DFT results

orthorhombic CoZrSc2(010) [#62], no spin
functional: PBEsol
work function: 3.0 eV

orthorhombic Bi2Ca3O(110) [#63]
functional: r2SCAN
work function: 3.9 eV

Mg2Si [Pnma], (001) surface
functional: r2SCAN
work function: 3.7 eV

tetragonal CeB4 (cerium tetraboride) [#127], (221) surface
functional: r2SCAN
work function: 3.4 eV

tetragonal Pt4Ni4Fe(110) [#139]
functional: r2SCAN
work function: 5.2 eV

orthorhombic Hf4NaN5(105) [#71]
functional: r2SCAN
work function: 2.0 eV

tetragonal Pd7W(116) [#139]
functional: PBEsol
work function: 5.0 eV

Cr2Mn3Ga [P-3m1], (01-12) surface
functional: r2SCAN
work function: 4.5 eV

MoB3 [R-3m], (01-12) surface
functional: PBEsol
work function: 5.4 eV

rhombohedral InPbTe2(21-34) [#166]
functional: r2SCAN+rVV10
work function: 4.3 eV

anti-CdCl2-type yttrium hypocarbide(10-14)
functional: r2SCAN+rVV10
work function: 2.8 eV
measured: Y2C (R-3m): work function 2.9 eV (polycrystal, photoelectron spectroscopy)

Nb2CAs MAX phase(10-10) [#194]
functional: r2SCAN
work function: 4.3 eV

orthorhombic BiRhLa3(103) [#62]
functional: r2SCAN+rVV10
work function: 2.7 eV

tetragonal Bi2Ti(101) [#140]
functional: r2SCAN
work function: 4.1 eV

orthorhombic GaBiO4(331) [#65]
functional: r2SCAN
work function: 6.2 eV

tetragonal W4Nb4Ta(110) [#139]
functional: r2SCAN
work function: 4.6 eV